Calculated properties

rhombohedral Ga₂In₅P₅As₂ (R3m), under an applied pressure of 3 GPa by GW (G0W0@PBE) => calculated minimum direct band gap 1.027 eV
CsY2TlSe4 (P-6m2) by rVV10+SOC => calculated minimum direct band gap 2.032 eV
vacancy-ordered double perovskite cesium zirconium bromide by HSE06 => calculated minimum direct band gap 4.046 eV; vs expt.: Cs2ZrBr6 (Fm-3m): optical gap = 3.76 eV (nanostructure, UV-visible absorption onset)
H2CdO2 (Cm), +1% biaxial strain in the (001) plane by PBEsol => calculated minimum direct band gap 1.674 eV